[PBEsol] SrPd2ZnGa (I-4m2), neutral Pd vacancy, 25-atom cell: density of states within about 0.4 eV of the Fermi level = 0.450 states/eV per atom
[LDA] magnesium monosulfide (No. 186) (remark: doubtful: it includes the strain energy of another functional's geometry): formation energy = -1.44 eV per atom; vs expt.: MgS (Fm-3m): formation enthalpy -345 kJ/mol, or -1.79 eV/atom (298 K, thermochemical tables)